formula; space group; system; method; computed VBM–CBM gap [eV]; lab value
C₂N₄Ti₃Zr₃; Cm, No. 8; uniaxially strained by +2% along [010]; PBEsol; 0.00; -
BrF₂NY₂; P6̄m2, No. 187; -; GLLB-SC; 5.02; -
CrN₂Nb; R3̄m, No. 166; -; HSE06; 0.00; -
CdNa; Pmmn, No. 59; uniaxially strained by +2.4% along [100], zero transverse strain; WC; 0.00; -
Co₉S₈; Fm3̄m, No. 225; ε_biax = +1.5% in the (110) plane; PBEsol; 0.00; unstrained Co9S8 (Fm-3m): band gap 0 eV (metallic, no gap)
rhombohedral Bi2Se3; R-3m; at 1.5 GPa; LDA; 0.00; Bi2Se3 (trigonal layered, R-3m) at ambient pressure: band gap 0.2 eV (optical measurement)
NaNbO₃; R3m, No. 160; ε_biax = -0.75% in the (0001) plane; PBE; 2.44; unstrained NaNbO3 (Pbcm): band gap 3.26 eV
MnFeNi6; P4/mmm; +1.5% biaxial strain in the (001) plane, other dimensions held; PBE; 0.00; -
S₂Zr; P2₁/c, No. 14; uniaxially strained by +0.75% along [001]; HSE06@PBE; 1.55; unstrained S2Zr (1T, P-3m1): band gap 1.7 eV
alpha-AlNaO₂; R3̄m, No. 166; -; GW (G0W0@PBE); 7.35; -
Mg₃O₅Zn₂; C2/m, No. 12; ε_biax = +1.6% in the (001) plane; PBE; 2.31; -
TiSi; F-43m; -; LDA; 0.00; TiSi (Pnma): band gap 0 eV (metallic, no gap)
Ti2STe2Se; -; sheet; revPBE; 0.00; -
La₄O₈PbSr; Amm2, No. 38; -; HSE06; 4.18; -
half-Heusler HfNiSi; -; uniaxially strained by +2.25% along [001]; HSE06; 0.79; -
Ca₃CdO₄; Cmmm, No. 65; uniaxially strained by -0.5% along [100]; r²SCAN; 3.24; -